At the GGA-PBE level, alpha-iron orthosilicate shows a calculated Eg^dir of 0.06 eV.

As measured, CaF2 (Fm-3m) has a smallest direct gap of 12.1 eV (far-UV reflectance). According to MS2, fluorite calcium fluoride has a calculated Eg^dir of 7.90 eV.

Experimentally, Cs2HgSn3S8 (P212121) has a band gap of 2.72 eV (orthorhombic). According to HSE06 hybrid DFT, Cs2HgSn3S8 (P212121, #19) (r2SCAN+rVV10 optimized structure) has a calculated Eg^dir of 2.60 eV.

Measurements on YAl3(BO3)4 (R32) find an optical gap of 7.5 eV (ultraviolet transmission cutoff). According to revPBE, YAB (YAl3(BO3)4) (R32) has a calculated Eg^dir of 5.50 eV.

In experiments on Tl3TaS4 (I-43m), the band gap is 2.6 eV. According to evGW0, Tl3TaS4 (I-43m) (on the r2SCAN+rVV10 structure) has a calculated Eg^dir of 3.80 eV.

Measurements on Lu2O3 (Ia-3) find a band gap of 5.8 eV (cubic). According to GGA-PBEsol, lutetia (Lu2O3) (Ia-3, #206) has a calculated Eg^dir of 3.52 eV.

According to LAK, Ba2B6O9(OH)4 (P21, #4) (geometry optimized with r2SCAN) has a calculated Eg^dir of 5.95 eV.

Experiment gives KInSe2 (C2/c) an optical gap of 2.71 eV (at an unstated temperature, from a Tauc plot of absorption, on a film). According to LC-ωPBE, KInSe2 (C2/c, #15) (r2SCAN+rVV10 optimized structure) has a calculated Eg^dir of 7.19 eV.

Experiment gives HgGa2Se4 (I-4) a smallest direct gap of 1.95 eV (thiogallate, 300 K, optical). At the PBE0 level, defect chalcopyrite mercury gallium selenide shows a calculated Eg^dir of 2.48 eV.

At the r²SCAN0 level, SrZrO3 (Pnma) (on the r2SCAN structure) shows a calculated Eg^dir of 6.50 eV.

In the lab, InGaO3 (β-Ga2O3 type, C2/m) shows a band gap of 3.3 eV (approximate). According to HSE06 hybrid DFT, hexagonal InGaO3 (P63/mmc, #194) (geometry optimized with r2SCAN) has a calculated Eg^dir of 3.51 eV.

In the lab, Mg2Si (Fm-3m) shows a smallest direct gap of 2.17 eV (roughly, at 77 K, by reflectivity). At the r²SCAN0 level, antifluorite magnesium silicide shows a calculated Eg^dir of 3.50 eV.

According to LAK, Rb4Ge(P2S6)2 (C2/c) (on the r2SCAN+rVV10 structure) has a calculated Eg^dir of 2.68 eV.

As measured, Ag2MoO4 (Fd-3m) has an optical gap of 3.38 eV (the highest of five samples, the lowest being 3.30 eV, at an unstated temperature, by diffuse reflectance, on a powder). According to vdW-DF2, β-silver molybdate has a calculated Eg^dir of 1.88 eV.

As measured, NaAl11O17 (P63/mmc) has a band gap of 6.0 eV (β-alumina). According to r2SCAN meta-GGA, sodium beta-alumina (NaAl11O17) has a calculated Eg^dir of 5.44 eV.

Experimentally, Cs4PbBr6 (R-3c) has an optical gap of 3.9 eV (Pb2+ A-band transition energy). At the GGA-PBE level, zero-dimensional perovskite tetracesium lead hexabromide shows a calculated Eg^dir of 3.91 eV.